DFT results

monoclinic Pd8AgGa2 (C2/m, No. 12) by HSE06 => average DOS within approximately ±0.4 eV of the Fermi level 0.318 states/eV per atom
Ag2In, (101) film, about 8 Å thick ({610} on the underlying cubic axes), with Au for the outermost In by r2SCAN => calculated E_gap 0.00 eV
fluorite-type CoSi2 (Fm-3m), Rh substituting for Si, 1 in 16 by r2SCAN => unit cell dimension a 5.335 angstrom, average distance from the dopant site to its 4 nearest neighbors 2.332 angstrom, atomic volume change ΔΩ/Ω0 1.130 %
tetragonal Nb2WMo (P4/mmm, No. 123), (1 1 0) surface, 9.0 Å film by LDA => work function 4.77 eV
Y6GaSb2 (P-62m) by PET-OMat-S (machine-learned potential) => atomic volume 27.9 A^3/atom
α-AgGaO2 (R-3m, No. 166) by HSE06 => calculated width of the largest electronic gap close to EF 2.021 eV, calculated energy gap between occupied and unoccupied states 2.021 eV; vs lab value: optical gap 2.38 eV (optical onset)
orthorhombic V2Pt3Pd (Cmmm, No. 65) by BEEF-vdW (remark: doubtful: it includes the strain energy of another functional's geometry) => ΔHf -0.35 eV/atom
orthorhombic CdHg2S3 (Imm2, No. 44), (1 0 0) surface, 4.1 Å film by WC (remark: doubtful: it includes the strain energy of another functional's geometry) => surface energy 0.31 J/m^2
tetragonal MoNi14Ga (P4/mmm, No. 123), neutral Ni vacancy (V_Ni) (site 2 of 5), 32-atom cell by PBEsol => average DOS within approximately ±0.4 eV of the Fermi level 1.297 states/eV per atom, spin polarisation near the Fermi level -36.27 %, total magnetization of the cell 9.296 μB, highest spin magnetic moment among all atomic sites 0.703 μB
tetragonal TaPt4Zn3 (P4/mmm, No. 123) by PET-MAD-S 1.6 (machine-learned potential) => bulk modulus 176 GPa
tetragonal Ti3Cu4In (P4/mmm, No. 123), Zn substitutional on In (Zn_In), 1 in 4 by PBEsol+DMFT => maximum long-time d-shell magnetic moment in the paramagnetic phase 0.710 μB, largest instantaneous d-shell moment m_inst 1.752 μB
trigonal AlGeTe3 (P-31m, No. 162), 2D slab, 1 layer by r2SCAN+D3(BJ) => ΔHf -0.22 eV/atom
monoclinic Ga5P2AsSb2 (C2, No. 5) by HSE06 => calculated width of the largest electronic gap close to EF 0.936 eV, calculated energy gap between occupied and unoccupied states 0.936 eV
monoclinic Y4GaAsS2 (P2/m, No. 10), Cl substitutional on S (Cl_S) (site 2 of 2), 1 in 8 by LDA => average DOS within approximately ±0.4 eV of the Fermi level 0.336 states/eV per atom
blue gold (AuIn2), Ru substitutional on In (Ru_In), 25% Ru by PBEsol+SOC => average DOS within approximately ±0.4 eV of the Fermi level 0.719 states/eV per atom
monoclinic Cu4MnTeSe3 (Cm, No. 8) by PBEsol => ΔHf -0.16 eV/atom